Calculated properties

crystal  space group  case  method  calculated band gap [eV]  experiment
ZrMoSe4  P-6m2  on the lattice of TiMoSe4  r2SCAN+rVV10  0.00  -
TaSi2C3  P3m1  +1% uniaxial strain along [0001]  hybrid DFT (HSE06)  0.00  -
In3Ga3As2P4  Pmm2  -  DFT (r2SCAN)  0.99  -
TiAgCu4  F-43m  +4.5% shear strain between [001] and [110]  r2SCAN+SOC  0.00  -
HfSn2O6  P-31m  -1.2% uniaxial strain along [0001]  hybrid DFT (HSE06)  4.82  -
Ti2NbMoN2  P4mm  -  r2SCAN+D3(BJ)  0.00  -
Mg2Zn4S5Te  P3  -  r2SCANh+SOC  3.35  -
TiMoRu3Ir3  P4mm  -  mBEEF  0.00  -
Pb3ZnSTe2Se  Pm  -  hybrid DFT (HSE06)  1.21  -
Na2LiSb  F-43m  -  optB88-vdW  0.82  -
Sc4RhPd3  P4/mmm  -  hybrid DFT (HSE06)  0.00  -
Cu7AgO4  C2/m  -  DFT (r2SCAN)  0.57  -
CsHF  C2/m  -1.5% uniaxial strain along [100]  CAM-B3LYP  10.25  -
KScCdF6  P312  -  DFT (LDA)  5.02  -
Ba2CuAgC  P4/mmm  -  SOGGA  0.00  -
B4NAs3  Pmm2  -  hybrid DFT (HSE06)  0.82  -
C  Fd-3m  -1.5% uniaxial strain along [110]  DD-RSH-CAM  5.54  unstrained C (diamond, Fd-3m): band gap 5.4 eV (0 K)
CoGe2  Cmce  +3.6% shear strain between [001] and [100]  r2SCAN+rVV10  0.00  unstrained CoGe2 (phase not stated): band gap 0 eV (metallic, no gap)
Li2CdSnBr6  R3  -1.5% biaxial strain in the (10-10) plane  DFT (r2SCAN)  2.85  -
LuNi2B2C  I4/mmm  +1.5% uniaxial strain along [001]  SCAN  0.00  unstrained LuNi2B2C (I4/mmm): band gap 0 eV (a metal, no gap)
B4P2AsSb  Amm2  at 7.5 GPa  WC  0.46  -
Ag4SnSb  P4/mmm  +1.5% biaxial strain in the (110) plane  hybrid DFT (HSE06)  0.00  -
CsH2As  C2  -  r2SCAN+D4  1.73  -
Cd3HgBe2Te6  P3m1  -  evGW0@PBEsol  1.23  -
Pb4ZnS3Se2  I4mm  -  DD-r2SCANH  0.95  -
PtNiGe2  Pmc21  -  r2SCAN+rVV10  0.00  -
HfTi2  P-62m  -  hybrid DFT (HSE06)  0.00  -
rutile SnO2  P42/mnm  -0.8% uniaxial strain along [110]  DFT (PBEsol)  0.96  unstrained SnO2 (rutile, P42/mnm): band gap 3.7 eV
CdZnSeTe  Pmm2  -  DFT (LDA)  0.48  -
ScRhAg2  I4/mmm  -  DFT (PBEsol)  0.00  -
Sc4Hf2AlInC2  I4/mmm  -  HISS+SOC  0.00  -
LaAgSb  I41md  -  MS-PBEl  0.00  -